[DFT-PBEsol] orthorhombic CsPbBr3 (Pnma), -1.5% biaxial strain in the (010) plane, other dimensions held: hole effective mass m_h* harmonically averaged over directions = 1.301 m_e, energy relative to the unstrained structure = 1.945 meV per atom, average in-plane stress (tensile positive) = -0.545 GPa [experiment: unstrained CsPbBr3 (Pnma): hole mass 0.26 m_e (angle-resolved photoelectron spectroscopy)]
[DFT (r2SCAN)] AlAgPtRh (F-43m), at 10 GPa: computed band gap = 0.00 eV
[r2SCAN+D3(BJ)] ThSi2-type YSi2 (I41/amd), (001) biaxial strain, ε = +3.6%: density of states N(E) averaged over approximately E_F ± 0.2 eV = 0.430 states/eV per atom, average in-plane stress (tensile positive) = 0.481 GPa
[r2SCAN+D3(BJ)] NiZrAs (Cmcm), (001) biaxial strain, ε = +0.8%: a-axis lattice constant = 3.643 angstrom, lattice constant b = 14.13 angstrom, lattice parameter c = 3.891 angstrom, density ρ = 7.456 g/cm3, average nearest-neighbor distance = 2.404 angstrom, shortest As nearest-neighbour distance = 2.228 angstrom